We ran PBEsol on Sr3AsBi [Pmmn] and found that its formation energy is -1.0 eV atom⁻¹.
When MnRh2Al [Fm-3m] is calculated with PBEsol, the average volume per atom is 13 Å³ per atom.
When AlGa2BSb4 [P-42m] is calculated with r2SCAN, the bulk modulus B is 63 GPa.
We ran HLE16 on ScY2Li3S3Te3 [P31m] and found that its one-third of the trace of the high-frequency dielectric tensor is 5.643 and its direction-averaged n(0) is 2.375.
When Fe2Sb2O7 [C2/m] (on the lattice of Fe2As2O7) is calculated with PBEsol, the net magnetization is 0.7 Bohr magnetons per atom.
We ran r2SCAN on RuLaBa2O6 [P-1] (at 8 gigapascals) (remark: not the ground state) and found that its net magnetization is 0.3 Bohr magnetons per atom.
We ran r2SCAN+SOC on VCu2NaSe4 [P-42m] and found that its average volume per atom is 28 Å³ per atom.
When Nb3Ir (Pm-3n) is measured, the volume is 16.89 Å³/atom (diffraction). When Nb3Ir [Pm-3n] is calculated with r2SCAN, the average volume per atom is 17 Å³ per atom.
When V2Ag2MgBaO8 [P-3] (+2.25% [1-100] uniaxial strain, lateral dimensions fixed) is calculated with HSE06, the computed direct band gap is 4.675 eV, the strain energy is 3.051 meV/atom and the uniaxial normal stress (compression negative) is 3.096 GPa.
When Sn2Hf [I4/mcm] is calculated with PBEsol, the average volume per atom is 25 Å³ per atom.
We ran PBEsol on Ba2RuTaO6 [Fm-3m] (remark: without LO-TO splitting) and found that its highest-frequency Γ mode without LO–TO splitting is 785 cm-1.
When VSr2O4 (I4/mmm) is measured, the band gap is 0.2 eV (film, optical conductivity). We ran PBEsol+DMFT on alpha-VSr2O4 (+1% (001) biaxial strain) and found that its computed band gap is 0.0 eV.
We ran r2SCAN on Cu2NiSc3 [Cmmm] (-1.5% (001) biaxial strain) and found that its largest Cu–ligand distance in the first coordination shell is 2.810 Å and its ε⊥ (normal to the (001) plane) is 1.679 %.
We ran rVV10 on Ta2CSeS [Cm] and found that its DOS within ~0.4 eV of EF is 0.235 states/eV per atom and its maximum zone-centre vibrational frequency of the computational cell is 603.6 cm-1.
We ran MACE-MPA-0 (machine-learned potential) on GaZnScCa [F-43m] and found that its longitudinal wave speed cL in a polycrystal is 4.838 km s⁻¹, its shear sound speed (polycrystalline) is 2.879 km s⁻¹ and its ΘD (elastic) is 342.0 K.
We ran r2SCAN on Al6GaSb3As4 [C2/m] (remark: without LO-TO splitting) and found that its highest-frequency Γ mode without LO–TO splitting is 278 cm-1.